DFT results

According to HSE06 hybrid DFT, Ag2CuAsSe4 (I-4) has a mean atomic volume of 24.6 Å^3/atom.

At the PET-OMat-S (machine-learned potential) level, tetragonal CaYPt₂ (P4/mmm) shows a mean atomic volume of 21.6 Å^3/atom.

At the HSE06 hybrid DFT level, Al2B4As3PSb2 (Cm) shows a mean atomic volume of 17.7 Å^3/atom.

According to HSE06 hybrid DFT, Ni2SiO4 (Fd-3m) has a mean atomic volume of 9.3 Å^3/atom. In the lab, it shows a volume of 9.30 Å³/atom (293 K, diffraction).

According to r2SCAN+SOC, monoclinic ordered GeS₀.₂Se₀.₂Te₀.₆ (Cm) (biaxially strained by -2% in the (001) plane) has a mean atomic volume of 25.4 Å^3/atom.

At the vdW-DF-C09 level, rhombohedral In₂NP (R3m) shows a mean atomic volume of 20.7 Å^3/atom.

At the r2SCAN meta-GGA level, orthorhombic TaTi₂Mo₉ (Immm) shows a mean atomic volume of 15.8 Å^3/atom.

According to rVV10, PtGeS2Se (C2/m) has a mean atomic volume of 23.3 Å^3/atom.

At the TPSSh level, rhombohedral Cs₃K₂AgSb₂ (R3̄m) shows a mean atomic volume of 42.8 Å^3/atom.

At the PET-OMat-S (machine-learned potential) level, orthorhombic V₂Al (Cmcm) (at 6 GPa) shows a mean atomic volume of 13.5 Å^3/atom.

At the SCAN+rVV10 level, tetragonal BiSeO (I4/mmm) (+1% axial strain in the [001] direction) shows a mean atomic volume of 20.5 Å^3/atom.

At the DFT (PBEsol) level, orthorhombic ScGe (Cmcm) (biaxially strained by +0.8% in the (001) plane) shows a mean atomic volume of 18.8 Å^3/atom.

At the DFT-LDA level, tetragonal ZrPd₂Au (I4/mmm) shows a mean atomic volume of 16.0 Å^3/atom.

According to MACE-MPA-0 (machine-learned potential), monoclinic K₂SbBr₅ (C2) has a mean atomic volume of 45.2 Å^3/atom.

At the PET-MAD-S 1.6 (machine-learned potential) level, VMo2NbC4 (Cmmm) shows a mean atomic volume of 10.3 Å^3/atom.

At the r2SCAN meta-GGA level, trigonal Ba₂ZnH₆ (P3̄m1) shows a mean atomic volume of 13.4 Å^3/atom.

At the r2SCAN meta-GGA level, Rb3BiF6 (R3) shows a mean atomic volume of 22.0 Å^3/atom.

At the r2SCAN meta-GGA level, AlB2-type YB₂ shows a mean atomic volume of 12.1 Å^3/atom. In the lab, it shows a volume of 11.98 Å³/atom (diffraction).

According to SG4, SnPb4SeTe4 (C2/m) (+2% uniaxial strain along [001]) has a mean atomic volume of 31.7 Å^3/atom.

At the r2SCAN meta-GGA level, hexagonal SrCdOSe (P6₃mc) shows a mean atomic volume of 23.1 Å^3/atom.

According to MACE-MPA-0 (machine-learned potential), tetragonal Y₂AuO₂ (I4/mmm) has a mean atomic volume of 18.6 Å^3/atom.

According to OFR2, HfZrCN (Pmma) has a mean atomic volume of 12.1 Å^3/atom.

At the DFT (PBEsol) level, LaPdZnGe2 (I-4m2) (+1% biaxial strain in the (110) plane) shows a mean atomic volume of 19.0 Å^3/atom.

According to SOGGA, monoclinic SnPbGe₄ (Cm) has a mean atomic volume of 26.9 Å^3/atom.